SnYCu in #186 was studied in r2SCAN (remark: without LO-TO splitting), where its top optical phonon equals 195 cm-1.
Zn2InTi3 in #123 was studied in PBEsol (remark: without LO-TO splitting), where its top optical phonon equals 249 cm-1.
Within PBEsol, rock salt indium(III) arsenide (ε_[110] = -3%, uniaxial) (remark: without LO-TO splitting) is found to have a top optical phonon of 132 cm-1. As measured, unstrained InAs (F-43m) has a highest zone-centre phonon of 215 cm⁻¹ (polycrystal, far-infrared reflectivity).
Within r2SCAN, Al2BiLaO6 in #44 (ε_[100] = -3%, uniaxial) (remark: without LO-TO splitting) is found to have a top optical phonon of 784 cm-1.
BBr3 in P63/m (at 2 GPa) was studied in PBEsol+D3 (remark: without LO-TO splitting), where its top optical phonon equals 796 cm-1.
HfTa2Ge2Si4 in C222 was studied in MACE-MPA-0 (machine-learned potential) (remark: without LO-TO splitting), where its top optical phonon equals 355 cm-1.
Within SevenNet-l3i5 (machine-learned potential), PdPtHfZn in #216 (remark: without LO-TO splitting) is found to have a top optical phonon of 138 cm-1.
Within HSE06, Zn3HfTi2N6 in C2/m (remark: without LO-TO splitting) is found to have a top optical phonon of 695 cm-1.